According to DFT-PBE, hcp Sc(10-10) in P63/mmc, No. 194 has a surface energy σ of 1.20 J/m2.
At the DFT-r2SCAN level, Au4LaCs(0001) in P6/mmm, No. 191 shows a surface energy σ of 0.32 J/m2.
According to RPBE, SnNiY(101) in Pnma, No. 62 has a ΔE_ads of undissociated N2 at the RPBE level of -0.66 eV.
At the DFT-PBE level, PtRb in P63/mmc, No. 194 shows a formation energy of 0.01 eV per atom.
At the r²SCAN+rVV10 level, AlCaLi3Te2Se2 in Pnma, No. 62 shows a computed energy band gap of 2.76 eV.
According to vdW-DF-cx, YCBr in C2/m, No. 12 has a mean atomic volume of 21.1 A^3/atom.
According to DD-RSH-CAM with spin-orbit coupling, Tl2C2O5 in C2/c has a computed difference between the lowest direct and fundamental band gaps (E_dir − E_g) in DD-RSH-CAM of 0.26 eV.
According to DFT-PBE, Sn3Th5 in P63/mcm, No. 193 has a formation energy of -0.48 eV per atom. Experiment gives Sn3Th5 (P63/mcm) a formation enthalpy of -510 kJ/mol (give or take 0.021, by direct synthesis calorimetry).
According to DFT-PBE, δ′-NbN(10-12) in P63/mmc, No. 194 has a surface energy σ of 2.50 J/m2.
At the VASP (PBE, half hole) level, the O-bridged dimer NC-Si-O-Si-H (ε = +0.5%) shows a N 1s core-level shift of -1.07 eV and a Si(2p) core-electron binding energy shift at the left atom of 1.38 eV.
According to r²SCAN+U, NiBaO2 in Cmcm, No. 63 has a formation energy of -2.01 eV per atom.
At the r²SCAN hyperfine tensors level, ClV⁺ in 3C-SiC at (0, 0, +1)% strain, 3.32% ¹³C and 0.5% ²⁹Si shows a nuclear-spin quantum memories per color center of 0.495.
According to DFT-r2SCAN, Y2Ca5S8 in Immm, No. 71 has a computed direct gap E_g^dir of 2.24 eV.
At the Quantum ESPRESSO (PBE, equivalent core) level, the F–Si–CH2–Si–Cl surface dimer shows a right-atom Si 2p core level shift of 0.99 eV.
At the VASP (PBEsol, Makov-Payne) level, threefold F beside Ge and La in ZrO2 at Δμ(O) = −3.1 eV shows a thermal ionisation energy of the first trapped electron of 0.606 eV, an optical trap depth E_opt for the first electron of 2.03 eV and a binding energy E_bind of 0.845 eV.
At the optB86b-vdW level, AcCBr in C2/m shows a magnetic moment per atom of 0.00 μB per atom.
At the DFT-r2SCAN level, Bi2PdCe in P4/nmm, No. 129 shows a maximum local magnetic moment of 1.00 μB, a magnetization of 0.00 T, an absolute value of the spin polarization at E_F of 0.0 % and an energy of the lowest non-ferromagnetic order relative to the ferromagnetic state of -9 meV per magnetic atom.
According to DFT-r2SCAN, half-Heusler ScPtSb in F-43m has a density of 9.38 g/cm3, an energy above the convex hull of competing phases of -265 meV per atom and a crystal binding energy relative to isolated atoms of 5.39 eV per atom.
At the DFT-HSE06 level, GeS in Pca21, No. 29 shows a computed energy band gap of 1.27 eV. Experiment gives GeS (Pnma) a band gap of 1.6 eV.
According to r²SCAN+rVV10, TaTi2AgS6 in R-3, No. 148 has a computed energy band gap of 0.00 eV.
According to DFT-r2SCAN, Pt2ZnGa in P4/mmm has a mean atomic volume of 14.4 A^3/atom.
According to r²SCAN+rVV10, TiS3 in P21/m, No. 11 has a mean atomic volume of 18.6 A^3/atom. In the lab, it shows a volume of 18.12 Å³/atom (293 K, diffraction).
At the DFT-r2SCAN level, MoGeSi in P4/nmm, No. 129 shows a formation energy of -0.27 eV per atom.
According to DFT-r2SCAN, In2Rh3Ge5 in I4/mmm, No. 139 has a mean atomic volume of 17.5 A^3/atom.
At the DFT-r2SCAN level, HfK2TeO6 in Fm-3m, No. 225 shows a mean atomic volume of 12.8 A^3/atom.
At the DFT-r2SCAN level, Pd3Rh4Mg4P6 in Pm-3n, No. 223 shows a magnetic moment per atom of 0.00 μB per atom.
According to r²SCAN+rVV10, ZnCN2 in I-42d has a mean atomic volume of 12.8 A^3/atom. As measured, it has a volume of 13.16 Å³/atom (293 K, diffraction).
According to DFT-PBE, the (0001) surface of KTh2Si6 in P6/mmm (another cut) has a surface energy σ of 0.49 J/m2.
At the DFT code (PBEsol) level, In2O3: In2O3 with 2 F and 1 H added, in charge state −1, structure 82a1b3 shows a total energy change from the initial state of -0.33 eV.
At the optB86b-vdW level, ScTlF6 in R-3, No. 148 shows a density of 5.07 g/cm3 and an energy above the convex hull of competing phases of 26 meV per atom.
At the DFT code (LDA, rigid bands) level, Br|Si3|H with 12×10¹² electrons per cm² shows a Stark shift of the band gap of 33 meV and a capacitance-equivalent SiO₂ thickness of 1.48 nm.
At the DFT-r2SCAN level, Re2W4B3 in I4/mcm, No. 140 shows a mean atomic volume of 12.0 A^3/atom.